Computed values

Formula; Symmetry; Case; Theory; Remark; Result; experiment
ordered In0.4Ga0.2Al0.4Sb; I-4m2, #119; -; PBEsol; without LO-TO splitting; maximum zone-center phonon frequency (no LO-TO splitting) 320 cm^-1; -
GaPOS3; P1, #1; -; MACE-MPA-0 (machine-learned potential); -; incompressibility 20 GPa; -
ZrMnCoGe; F-43m, #216; -1.5% (001) biaxial strain; PBEsol; -; volume per atom 13.0 A^3/atom; -
Zr2Ti3VO2; Imm2, #44; -; r2SCAN; -; maximum first-shell Zr–neighbour separation r_max 2.316 angstrom; -
SrPdSb; P6_3/mmc, #194; -; optB88-vdW; -; calculated energy band gap 0.00 eV; -
CdAlSbTe; R3m, #160; -; r2SCAN; -; "lowest zone-centre optic mode frequency (negative when imaginary) 39.45 cm^-1; relative permittivity ε_r (electronic contribution, averaged over directions) 9.035; lattice thermal conductivity (κ_xx + κ_yy + κ_zz)/3 at 300 K 8.939 W/m·K; κ_L perpendicular to c at 300 K 9.820 W/m·K; direction-averaged lattice contribution to the thermal conductivity at 300 K with every element isotopically pure 9.138 W/m·K; mean long-wavelength refractive index 3.006"; -
Nb2VFe3Ir3Ni3; P-1, #2; -; PBEsol; doubtful; incompressibility 254 GPa; -
ordered PbSe0.5S1.5; Pm, #6; -; PET-OMat-S (machine-learned potential); doubtful: the cell and its end members may not have kept one structure; energy relative to the composition-weighted average of PbSe2 and PbS2 in their Pnnm forms 5.869 meV atom⁻¹; -
copper(II) metasilicate; Pmma, #51; +0.5% (001) biaxial strain; RS-DDH; not the ground state; calculated energy band gap 4.67 eV; unstrained CuSiO3 (dehydrated dioptase, R-3): band gap = 3.52 eV (powder, 300 K, UV-VIS reflectance)
Ba2Cu2HfSeS4; C2/m, #12; -; r2SCAN; doubtful: the gap is so narrow that the bands may be inverted; hole conductivity effective mass (directional harmonic mean) 0.609 mₑ; -
ordered Ga0.25Al0.75N; Amm2, #38; -0.5% (001) biaxial strain; PBEsol; -; "lowest zone-centre optic mode frequency (negative when imaginary) 166.6 cm^-1; lattice thermal conductivity (κ_xx + κ_yy + κ_zz)/3 at 300 K 126.5 W/m·K; direction-averaged lattice contribution to the thermal conductivity at 300 K with every element isotopically pure 132.2 W/m·K"; -
NaCaP; P4/nmm, #129; -; r2SCAN; -; formation energy -0.86 eV per atom; -
Mg3Hf3Cu3ZnIn2; Imm2, #44; -; BEEF-vdW; -; volume per atom 18.5 A^3/atom; -
Y3GeTeSe; C2, #5; -; SevenNet-l3i5 (machine-learned potential); -; volume per atom 26.7 A^3/atom; -
Rb2H4SeSI2; Pmm2; -; r2SCAN; -; "hole conductivity effective mass (directional harmonic mean) 1.100 mₑ; Γ-point frequency of the computational cell's topmost phonon branch 2536 cm^-1; energy relative to the composition-weighted average of RbH2SeI and RbH2SI in their Pmma forms 0.027 meV atom⁻¹"; -
SrYSi4; I-4m2; -; HSE06; -; formation energy -0.45 eV per atom; -